First-principles data

K2ZnTe2 in Ibam
functional: HSE06 hybrid DFT
computed least direct gap: 3.09 eV
computed band gap with spin-orbit coupling: 2.63 eV
experimental value: band gap 3.0 eV (powder, optical)

AlCa8Ga2 in No. 12
functional: r2SCAN+rVV10
formation energy: -0.3 eV/atom

NdTe in No. 225
functional: r2SCAN meta-GGA
shear modulus: 25 GPa
Young's modulus: 65 GPa

B-Nb2O5
functional: r2SCAN meta-GGA
computed band gap: 3.0 eV
experimental value: Nb2O5 (Pbam): band gap 3.35 eV (powder, diffuse reflectance)

Al3Au2CuEr3 in No. 189
functional: r2SCAN meta-GGA
remark: 4f levels left out
computed band gap: 0.0 eV

Al15CoMg8O32 in No. 166
functional: r2SCAN meta-GGA
density: 3.68 g/cm³
energy above competing phases: 0 meV/atom
cohesive energy: 6.08 eV/atom

Pb3SeTe2 in No. 164
functional: r2SCAN+rVV10
magnetic moment: 0.0 μB/atom

Mg3NiO4 in No. 221
functional: r2SCAN meta-GGA
computed band gap: 2.8 eV

Sr3Rh2Sb3 in Cmcm
functional: r2SCAN+rVV10
remark: another defect is cheaper
energy of the cheapest swap of two unlike atoms: 2.28 eV

BaGa2Mg2N4 in No. 8
functional: r2SCAN meta-GGA
volume: 13 Å³/atom

Co2ISr2 in No. 194
functional: r2SCAN meta-GGA
volume: 27 Å³/atom

BeCdGe2N4 in No. 82
functional: TASK
computed excess of the least direct gap over the band gap in TASK: 0.00 eV

AsFeTe in No. 14, start: r²SCAN
functional: G₀W₀@r2SCAN
least direct gap by G0W0 from r2SCAN: 1.04 eV
excess of the least direct gap over the band gap by G0W0 from r2SCAN: 0.05 eV

HgS4SiSr in No. 40
functional: HSE06 hybrid DFT
volume: 24 Å³/atom

c-Na3PSe4, substitutional arsenic impurity at the selenium site
functional: the study of a defect (r2SCAN+rVV10, against HSE06's band edges, with one trapped carrier's self-interaction removed)
defect's formation energy in mid-gap, under the growth that favours it: 1.31 eV

AcAu3Zn2 in No. 63
functional: r2SCAN meta-GGA
shear modulus: 19 GPa
Young's modulus: 54 GPa